According to r2SCAN meta-GGA, FeBi2S4 (space group Pnma) (at 3 GPa) (remark: doubtful) has a theoretical Eg^dir of 0.685 eV.
At the r2SCAN meta-GGA level, VSe (space group P63/mmc) (remark: not the ground state) shows a theoretical bandgap energy of 0.00 eV.
At the PBE+U level, CsRbCrF6 (space group Cmcm) shows a net magnetic moment μ of 0.22 Bohr magnetons per atom.
At the BKS (force field) level, low quartz (SiO2) (+1% biaxial strain in the (0001) plane) shows a mean atomic volume of 12.9 Å³ per atom. When unstrained SiO2 (P3221) is measured, the volume is 12.56 Å³/atom (diffraction).
According to DFT (PBEsol), orthorhombic NaTaO3 (space group No. 62) (at 4 GPa) has a unit-cell parameter a of 5.484 Å, a b-axis length of 7.715 Å, a lattice parameter c of 5.407 Å, a volumetric mass density of 7.315 g/cm3, a mean distance to the closest neighbouring atom of 2.047 Å and a shortest Na–neighbor distance in the first coordination shell of 2.340 Å. Experimentally, NaTaO3 (Pnma) at ambient pressure has a density of 7.127 g/cm³ (single crystal). Experimentally, NaTaO3 (perovskite, slightly distorted cubic, Pnma) has a = 3.88 Å (298 K, pseudocubic cell, on the paper's own axes).
At the LAK level, zinc-blende InSb shows a bulk modulus B of 38 GPa. As measured, InSb (F-43m) has a bulk modulus of 47.3 GPa.
At the rSCAN level, C4 Mg1 Os2 Ti1 (space group No. 99) shows a density of states within about 0.2 eV of the Fermi energy of 0.438 states/eV per atom.
According to PBE+U, F11 Fe1 Hf2 K1 (space group No. 8) has a mean atomic volume of 15.7 Å³ per atom.
At the PET-OMat-S (machine-learned potential) level, a 2D form of Al1 Ga2 Li3 S6 shows an E_f of -0.93 eV/atom.
According to BLYP, As1 Na1 (space group No. 19) has a Debye temperature derived from elastic moduli of 190.6 K.
According to PBEsol+U, Hf1 O8 Sn1 Zr2 (space group No. 25) has an average electron effective mass of 0.45 m_e.
According to DFT (PBE), w-BN (space group No. 186) (-2.4% biaxial strain in the (0001) plane) has a strain energy of 25.26 meV atom⁻¹ and a mean in-plane normal stress in the tension-positive convention of -28.24 GPa.
According to DFT (PBEsol), Ge2ZrSnO6 (space group Fm-3m) (remark: doubtful) has a direction-averaged hole mass mh (harmonic mean) of 1.525 m_e.
At the vdW-DF-cx level, VTi3Si2Ge2 (space group Pm) (-1.2% biaxial strain in the (010) plane) shows a density of states within about 0.2 eV of the Fermi energy of 0.526 states/eV per atom, a strain energy of 3.366 meV atom⁻¹ and a mean in-plane normal stress in the tension-positive convention of -3.093 GPa.
At the r2SCAN meta-GGA level, GaScBN3 (space group P3m1) (on the lattice of GaAlBN3) (remark: doubtful) shows a direction-averaged hole mass mh (harmonic mean) of 0.746 m_e.
At the DFT (PBE) level, O10 Ta3 V1 (space group No. 38) (+1.5% biaxial strain in the (100) plane) shows a mean atomic volume of 17.3 Å³ per atom.
According to r2SCAN meta-GGA, YMn4Cu3O12 (space group Im-3) has a maximum spin magnetic moment on a single atom of 3.350 μ_B.
According to LDA+U, Ge1 Mn1 O4 (space group No. 65) (on the lattice of MnSnO4) (remark: doubtful) has a density of states within about 0.2 eV of the Fermi energy of 0.063 states/eV per atom and a spin polarization around the Fermi energy of 42.09 %.
According to DFT (PBE), Ga1 N8 Sc4 Y3 (space group No. 6) has an E_f of -1.54 eV/atom.
At the DFT (PBEsol) level, B2 AuLu shows a bulk modulus B of 109 GPa.
According to TPSS, Al2 As1 Ga1 P2 (space group No. 156) has a theoretical bandgap energy of 1.24 eV.
According to HSE06@PBE, SrPbHf2Se6 (space group Amm2) has a theoretical Eg^dir of 1.291 eV.
At the GW (G0W0 from PBEsol) level, Pt1 Si1 Ti1 (space group No. 216) (+1% uniaxial strain along [001]) shows a theoretical Eg^dir of 2.265 eV.
According to DFT (PBE), C1 Mo1 (space group No. 194) has a volumetric mass density of 8.551 g/cm3, a mean distance to the closest neighbouring atom of 2.205 Å, a unit-cell parameter a of 2.913 Å, a lattice parameter c of 5.707 Å and an avg. NN distance at the C site (6 neighbors) of 2.205 Å. Experiment gives C1 Mo1 (phase not stated) a density of 8.5 g/cm³ (pycnometry).
According to DFT-LDA, SnSi2Ge3 (space group I-4m2) (-1.5% biaxial strain in the (001) plane) has a mean atomic volume of 22.6 Å³ per atom.
According to r2SCAN meta-GGA, O3 W1 (space group No. 63) (+3.6% uniaxial strain along [001]) has a stress along the uniaxial loading direction (positive for tension) of 14.10 GPa.
According to MACE-MPA-0 (machine-learned potential), Al2 Ni1 Rh1 (space group No. 123) (at 4.5 GPa) has a mean atomic volume of 12.5 Å³ per atom.
According to AM05, Mo1 N3 W2 (space group No. 156) (+2% biaxial strain in the (0001) plane, other dimensions held) has a density of states within about 0.4 eV of the Fermi energy of 0.699 states/eV per atom and a mean in-plane normal stress in the tension-positive convention of 11.13 GPa.
At the DFT-LDA level, ordered W0.125Mo0.875 (space group No. 10) (+2.4% biaxial strain in the (100) plane) (remark: doubtful) shows a strain energy of 22.75 meV atom⁻¹.
At the DFT (PBEsol) level, N4 Sn3 (space group No. 220) shows a unit-cell parameter a of 7.425 Å, a volumetric mass density of 6.688 g/cm3 and a mean distance to the closest neighbouring atom of 2.059 Å. In the lab, N4 Sn3 (γ, spinel, Fd-3m) shows a density of 7.42 g/cm³.
At the PET-MAD-S 1.6 (machine-learned potential) level, Al2 As7 B3 Ga2 (space group No. 119) shows a second-order elastic constant C44 of 76.18 GPa, a Hill-averaged Poisson ratio of 0.210, a Vickers hardness (empirical model) of 9.420 GPa, a speed of sound (longitudinal, polycrystalline) of 5.973 km/s, a speed of sound (shear waves, polycrystal) of 3.617 km/s and a Debye temperature derived from elastic moduli of 448.7 K.
According to r2SCAN meta-GGA, Zr3Si5C8 (space group P3m1) has an average electron effective mass of 0.89 m_e.